DFT results

ReO3-type tungsten(VI) oxide was studied in PBE, where its lowest optical phonon at the zone centre (negative if imaginary) equals -289.6 cm⁻¹.
Within RPBE, Mn$_5$S$_8$ (C2/m, #12) (remark: doubtful: it includes the strain energy of another functional's geometry) is found to have a formation energy of -0.48 eV/atom.
Within WC, GeSi2N4 (Pm) (remark: doubtful: it includes the strain energy of another functional's geometry) is found to have a formation energy of -0.93 eV/atom.
Hg$_3$Zn$_5$S$_8$ (P3m1, #156) (biaxially strained by +2% in the (0001) plane) was studied in HSE06@PBE, where its calculated band gap equals 1.45 eV.
A 2D form of AlGa$_2$Sb$_3$Se$_9$ was studied in r2SCAN, where its calculated band gap equals 0.70 eV.
NbAg (Cmmm, #65) was studied in PBEsol, where its formation energy equals 0.23 eV/atom.
Within MACE-MPA-0 (machine-learned potential), γ′-GaNi$_3$ is found to have a volume of 11.5 Å³/atom.
ScYN$_2$ (P4/mmm, #123) was studied in PBEsol (remark: without LO-TO splitting), where its highest zone-center phonon frequency equals 525 cm-1.
Within SCAN, TiSnS$_4$ (P3m1, #156) is found to have a calculated band gap of 0.62 eV.
A 2D form of InGaSSe (-1.5% equibiaxial in-plane strain) was studied in PBE, where its calculated band gap equals 1.34 eV.
Within PET-OMat-S (machine-learned potential), Sn$_3$Se$_2$Te (I4/mmm, #139) is found to have a volume of 29.6 Å³/atom.
Within GW (G0W0@PBE), bulk Janus 3R-MoSSe is found to have a calculated smallest direct gap of 2.068 eV.
Within PBE, Na$_3$As (sodium arsenide) (P6$_3$/mmc, #194) is found to have a shear modulus (Hill average) of 13.46 GPa, a Young's modulus (Hill average) of 33.72 GPa, an elastic constant C11 of 45.04 GPa, an elastic constant C12 of 18.39 GPa, an elastic constant C13 of 5.72 GPa and an elastic constant C33 of 54.32 GPa.
ReMoO$_6$ (P4/mmm, #123) was studied in PET-OMat-S (machine-learned potential) (remark: without LO-TO splitting), where its highest zone-center phonon frequency equals 728 cm-1.
YScSi$_2$O$_7$ (C2, #5) (biaxially strained by -1% in the (001) plane) was studied in CHGNet 0.3.0 (machine-learned potential), where its energy relative to the unstrained cell equals 1.421 meV/atom and its mean in-plane stress, positive in tension equals -1.792 GPa.
Within PBE, pyrargyrite silver thioantimonite (remark: without LO-TO splitting) is found to have a highest zone-center phonon frequency of 323 cm-1. In the lab, it shows a highest zone-centre phonon of 322 cm⁻¹ (powder, 77 K, infrared absorption).
A 2D form of Zr$_2$S$_3$Se (+0.8% equibiaxial in-plane strain) was studied in LDA (VWN) (remark: doubtful), where its mean electron effective mass equals 1.73 m_e.
InScAl$_2$O$_6$ (P2$_1$/c, #14) was studied in PBE, where its hole mass (harmonic mean over directions) equals 1.259 m_e, its shear modulus (Hill average) equals 61.63 GPa and its Young's modulus (Hill average) equals 159.7 GPa.
A 2D form of GeSnCl$_4$ (using the CdSnCl$_4$ cell parameters) was studied in PBEsol, where its calculated smallest direct gap equals 2.724 eV.
Within r2SCAN, defect chalcopyrite HgGa2Se4 (I-4) (-2% biaxial strain in the (110) plane) is found to have a mean electron effective mass of 0.14 m_e.
Pb$_2$SeTe (P3m1, #156) was studied in PBE, where its lowest optical phonon at the zone centre (negative if imaginary) equals 29.55 cm⁻¹.
cubic barium ruthenate was studied in PBE (remark: doubtful), where its net magnetic moment equals 0.29 μB/atom. Experimentally, it has a saturation moment per atom of 0.16 μB (3C cubic perovskite).
Within PBEsol, MoCr$_3$ (Cmmm, #65) (ε = +3% along [010], all other strain components zero) is found to have a mean distance to the nearest neighbour of 2.448 Å, a shortest distance from Cr to its first shell of neighbours of 2.401 Å and a longest distance from Cr to its first shell of neighbours of 3.034 Å.
Within PBE, a 2D form of GeBi$_2$Te$_4$ (uniaxial strain of +1% parallel to the shortest primitive vector) (remark: doubtful: the gap is so narrow that the bands may be inverted) is found to have a hole mass (harmonic mean over directions) of 0.563 m_e.
CuZnO$_2$ (Pmma, #51) was studied in rVV10, where its density equals 5.013 g/cm³, its mean distance to the nearest neighbour equals 1.980 Å, its lattice constant a equals 5.618 Å, its lattice constant b equals 5.622 Å, its lattice constant c equals 3.375 Å and its mean distance from the Cu site to its 4 nearest neighbours equals 1.973 Å.
Co$_2$NiSi$_6$ (Immm, #71) (+1.5% strain applied along the [001] axis) was studied in PBEsol, where its lattice constant a equals 3.762 Å, its lattice constant b equals 5.287 Å, its lattice constant c equals 11.47 Å, its density equals 5.026 g/cm³, its mean distance to the nearest neighbour equals 2.302 Å and its shortest distance from Ni to its first shell of neighbours equals 2.313 Å.
CuMnSb (I$\bar{4}$m2, #119) was studied in PBE, where its volume equals 18.8 Å³/atom.
Within PBE, YScGaN$_3$ (P3m1, #156) (remark: doubtful: it includes the strain energy of another functional's geometry) is found to have a formation energy of -1.13 eV/atom.
Within PBEsol, Al$_3$P$_2$As (P3m1, #156) is found to have a transverse speed of sound in a polycrystal of 3.921 km/s and an elastic Debye temperature of 469.1 K.
IrAg$_2$CuAl$_2$ (P$\bar{4}$m2, #115) was studied in MS2 (remark: doubtful), where its density of states within about 0.2 eV of the Fermi level equals 0.344 states/eV per atom.
Ni4VGeO8 (Imm2) was studied in r2SCAN, where its net magnetic moment equals 0.07 μB/atom.
Within PBEsol, LuNbO$_4$ (lutetium niobate) (P2$_1$, #4) (remark: doubtful) is found to have a lattice constant c of 5.306 Å and a mean distance from the Lu site to its 7 nearest neighbours of 2.246 Å.